BaO6Br2 (space group C2/c) | DFT-r2SCAN | theoretical direct gap Eg,dir 4.886 eV
Au2Si (space group Fm-3m, no. 225) | DFT-r2SCAN | volume 17.9 Å3/atom
Mg4CdHgS6 (space group P2/m, no. 10) | TASK | hole effective mass mh* harmonically averaged over directions 0.678 m_0
delafossite CuMnO2 (space group R-3m, no. 166) | SevenNet-0 (machine-learned potential) (remark: without LO-TO splitting) | top zone-centre optical mode 585 cm^-1 [observed: CuMnO2 (C2/m): highest zone-centre phonon 679 cm⁻¹ (powder, Raman scattering at room temperature)]
Ru2NiCuAl6 (space group Amm2, no. 38) | DFT-r2SCAN | length of lattice vector a 4.317 Å | b lattice parameter 4.319 Å | c-axis lattice parameter 14.28 Å | ρ_calc 6.064 g/cm^3 | mean nearest-neighbour distance 2.520 Å
scandium orthotantalate (space group P21, no. 4), +4.5% shear strain between [100] and [010] | DFT-PBEsol | effective mass of electrons 1.99 m_0
Sr2FeCuO4 (space group C2/m), at 1.5 GPa | DFT-r2SCAN | net magnetic moment μ 0.00 Bohr magnetons per atom
Hf6CN2 (space group P-31m) | DFT-r2SCAN | length of lattice vector a 5.610 Å | c-axis lattice parameter 5.211 Å | ρ_calc 12.99 g/cm^3 | mean nearest-neighbour distance 2.261 Å | shortest C nearest-neighbour distance 2.269 Å | distance from C to its farthest first-shell neighbor 2.269 Å
BaPdIrSi2 (space group I-4m2, no. 119) | DFT (LDA) | electronic DOS in a window of about ±0.2 eV centered on the Fermi energy 0.585 states/eV per atom
Hf3Co4Ge4 (space group Immm, no. 71) | BEEF-vdW | theoretical band gap 0.00 eV
Y2TaNbSn2 (space group P-4m2, no. 115) | DFT-HSE06 | formation energy -0.53 eV per atom
BaGa2Te4 (space group Cccm), on the lattice of SrGa2Te4 | HSE06@PBE | theoretical direct gap Eg,dir 1.223 eV
Ag2SnSbS4 (space group P2/m) | DFT-r2SCAN | ρ_calc 5.832 g/cm^3 | mean nearest-neighbour distance 2.743 Å | length of lattice vector a 6.679 Å | b lattice parameter 3.903 Å | c-axis lattice parameter 6.786 Å | ∠(a, c) of the conventional cell 109.8 °
MoRu2Co (space group Pmm2, no. 25) | DFT-HSE06 | electronic DOS in a window of about ±0.2 eV centered on the Fermi energy 0.496 states/eV per atom
Cd5ZnSSe5 (space group P3m1, no. 156), -3% biaxial strain in the (0001) plane, other dimensions held | DFT-HSE06 | theoretical band gap 1.59 eV
Zr3Pt4P4 (space group I-42m, no. 121) | r2SCAN+D3(BJ) | formation energy -0.90 eV per atom